Within PET-OMAD-S (machine-learned potential), Cu2InBS4 [I-4] is found to have a lattice thermal conductivity at 300 K, averaged over x, y and z of 3.741 W/m-K, a lattice thermal conductivity perpendicular to the c axis at 300 K of 3.744 W/m-K, a phonon thermal conductivity along the c-axis at 300 K of 3.736 W/m-K and a mean κ_lat of the monoisotopic crystal at T = 300 K of 3.771 W/m-K.
Within HSE06, Ag2SiSe3 [P21/c] (-3.6% uniaxial strain along [010]) is found to have a theoretical band gap of 1.75 eV.
Within PBEsol, Rb4MgP2 [R-3m, no. 166] (remark: without LO-TO splitting) is found to have an ω_max(Γ) of 461 cm⁻¹.
Within PBEsol, Sn4PbSi3 [R3m] is found to have a ΔEf of 0.23 eV per atom.
Within TM, SrAg2PbS4 [I-42m, no. 121] (uniaxially strained by -1.5% along [100]) is found to have a DOS within ~0.2 eV of EF of 0.553 states/eV per atom.
Within r2SCAN, BaSr2CaPd [P4/mmm, no. 123] is found to have a ΔEf of -0.28 eV per atom.
Within r2SCAN+D4+SOC, La6Sb2Se3S [C2, no. 5] is found to have a DOS within ~0.4 eV of EF of 0.517 states/eV per atom.
scheelite-type SrMoO4 [I4_1/a, no. 88] was studied in PBEsol, where its softest optical mode frequency at q = 0 (negative if unstable) equals 90.50 cm⁻¹, its lattice thermal conductivity at 300 K, averaged over x, y and z equals 3.002 W/m-K, its lattice thermal conductivity perpendicular to the c axis at 300 K equals 3.127 W/m-K, its phonon thermal conductivity along the c-axis at 300 K equals 2.753 W/m-K and its mean κ_lat of the monoisotopic crystal at T = 300 K equals 3.037 W/m-K. Measurements on it find a thermal conductivity of 4.16 W/(m K) (along c, 295 K, quoted from Flournoy and Brixner 1965), a thermal conductivity of 4.2 W/(m K) (in the basal plane, 300 K) and a thermal conductivity of 4.2 W/(m K) (tetragonal, single crystal, along c, 300 K).